Calculated properties

| Crystal | Symmetry | System | Functional | Remark | Magnetization M [μ_B/atom] | experiment |
|---|---|---|---|---|---|---|
| Mn2RuSn | F-43m | - | r2SCAN meta-GGA | - | 1.93 | - |
| Mn2Fe3Pd3Ni2 | P4mm | (110) face, 3.8 Å film | HSE06 hybrid DFT | not the ground state | 2.16 | - |
| FeCo4Ga5 | P4/mmm | - | WC | - | 0.01 | - |
| FeNi6 | R-3 | (10-11) face, 12.3 Å film | HLE17 | - | 0.92 | - |
| PtNi2Cu3 | Cm | (010) face, 7.8 Å film | HSE06 hybrid DFT | - | 0.32 | - |
| InGaCuO4 | Cm | - | HSE12 | - | 0.14 | - |
| MnGe2 | I4/mcm | (100) surface, 11.7 Å film | HSE06 hybrid DFT | - | 1.13 | - |
| Y2FeGa6 | - | (111) film, about 15 Å thick (on the ordered crystal's own axes), with Al for the outermost Ga | SOGGA | - | 0.22 | - |
| LuScV3O8 | Cm | - | TM | - | 0.38 | - |
| Mn3Ga2Al2 | C2/m | - | HSE06 hybrid DFT | - | 1.41 | - |
| CePd2Si2 | I4/mmm | - | r2SCAN meta-GGA | - | 0.16 | - |
| Ru2Co3 | - | (001) surface slab, about 13 Å thick ({110} on the underlying cubic axes), with Cu for the outermost Ru | r2SCAN meta-GGA | - | 1.14 | - |
| LaCo2As2 | I4/mmm | - | DFT (PBEsol) | - | 0.33 | saturation moment per atom = 0.2 μB (single crystal, 2 K, magnetization against field) |
| NpI3 | P63/m | (0001) face, 6.8 Å film | PBEsol+SOC | not the ground state | 0.93 | - |
| Mn4Rh4CoIr3Si4 | P-43m | - | r²SCAN+rVV10 | - | 1.25 | - |
| L12 FePd3 | - | - | HSE03 | - | 1.14 | saturation moment per atom = 1.06 μB (Cu3Au type, 300 K) |